DFT results

Q: What does GGA-PBEsol give for Sr2Se3S3 [P1] (remark: doubtful)?
A: The low-frequency dielectric constant is 13.

Q: What does GGA-PBEsol give for K2SrSnS4 [I-42m] (-4.5% biaxial strain in the (001) plane, other dimensions held)?
A: The low-frequency dielectric constant is 9.

Q: What does r²SCAN give for Ca6ZrSe8 [Fm-3m] (biaxial ε_∥ = +1.2%, (111) plane)?
A: The low-frequency dielectric constant is 13.

Task: estimate the GGA-PBEsol result for 6H-Ba4Ta2O9 [P63/m].
Answer: low-frequency dielectric constant 18

Task: estimate the SG4 result for CaGeF6 [Fm-3m] (4 GPa).
Answer: low-frequency dielectric constant 5

Task: estimate the r²SCAN result for In4SnO8 [C2/m] (-2.4% axial strain in the [001] direction).
Answer: low-frequency dielectric constant 10

Task: estimate the r²SCAN result for In4Al3P6As [Cm] (on the lattice of In4Al3P6Sb).
Answer: low-frequency dielectric constant 12

Task: estimate the GGA-PBEsol result for Rb2K3AgO2Te [Pmm2] (biaxial ε_∥ = +3%, (100) plane).
Answer: low-frequency dielectric constant 9

Task: estimate the GGA-PBEsol result for RbNaZn2P2 [P-3m1] (remark: doubtful).
Answer: low-frequency dielectric constant 13

Q: What does r²SCAN give for orthorhombic MgSiN2 [Pna21] ((100) in-plane biaxial strain of +2.25%, no out-of-plane cell relaxation)?
A: The low-frequency dielectric constant is 9.
In the lab, unstrained MgSiN2 (Pna21) shows a static permittivity of 10 (powder).

Q: What does GGA-PBEsol give for MgCdZn2Te4 [Cm] (remark: doubtful)?
A: The low-frequency dielectric constant is 11.

Task: estimate the GGA-PBEsol result for Be3Cd2Zn2Se7 [R3m] (remark: doubtful).
Answer: low-frequency dielectric constant 10

Task: estimate the GGA-PBEsol result for K2MgZnSTe2 [Cm].
Answer: low-frequency dielectric constant 10

Q: What does GGA-PBEsol give for Rb4TeSe [P4/mmm]?
A: The low-frequency dielectric constant is 6.

Q: What does GGA-PBEsol give for CsGaSe2 [C2/c]?
A: The low-frequency dielectric constant is 9.

Q: What does r²SCAN give for SrHfF6 [Fm-3m] (starting from the Fm-3m structure)?
A: The low-frequency dielectric constant is 5.